Simulation summary

beta-silicon nitride (P6_3/m) by DFT-PBEsol => ΔEf -1.35 eV per atom [expt.: formation enthalpy = -828 kJ/mol (powder, 298.15 K, fluorine combustion calorimetry)]
MoSnS4 (P-6m2), Sb substituting for Sn, 1 in 4 by r2SCAN+rVV10 (remark: doubtful: it includes the strain energy of another functional's geometry) => substitution energy 1.03 eV
gold germanide (Au2Ge) (I4_1/amd) by DFT-r2SCAN => average volume per atom 19.6 Å³/atom
InGaSe2 (P3m1), Al substituting for Ga (site 2 of 2), 1 in 8 by PBE+D3(BJ) => substitution energy -0.24 eV
ordered Hf0.5Ti0.5N (C2/m) by DFT-r2SCAN => D(E) averaged from about 0.4 eV below to about 0.4 eV above EF 0.383 states/eV per atom
C54 TiGe2 (Fddd), (100) surface, 8.7 Å film by DFT-PBEsol => D(E) averaged from about 0.2 eV below to about 0.2 eV above EF 0.647 states/eV per atom
orthorhombic thallium iodide, sheet, 3L by DFT-r2SCAN => conduction band minimum below the vacuum level 2.67 eV [expt.: TlI (Cmcm): electron affinity = 3 eV]
InScN2 (P3m1), neutral In-on-Sc antisite, 36-atom cell, from the pure elements by DFT-PBEsol => E_form 3.56 eV
Ge1 Si1 W1 (I4mm), (1 1 0) surface, 4.6 Å thick film by PET-OMat-S (machine-learned potential) => surface energy 1.72 J/m2
B3 In1 Sc9 Sn2 (P-3m1) by TPSS => D(E) averaged from about 0.4 eV below to about 0.4 eV above EF 0.458 states/eV per atom
ordered Ge0.25Si0.75 (P3m1), In incorporated on the Si sublattice (In(Si)) (site 8 of 12), 1 out of 48 by DFT-PBEsol => substitution energy 1.19 eV
MnFe intermetallic (P4/mmm), (1 1 0) surface, 6.9 Å thick film by BLYP (remark: doubtful) => work function φ 4.42 eV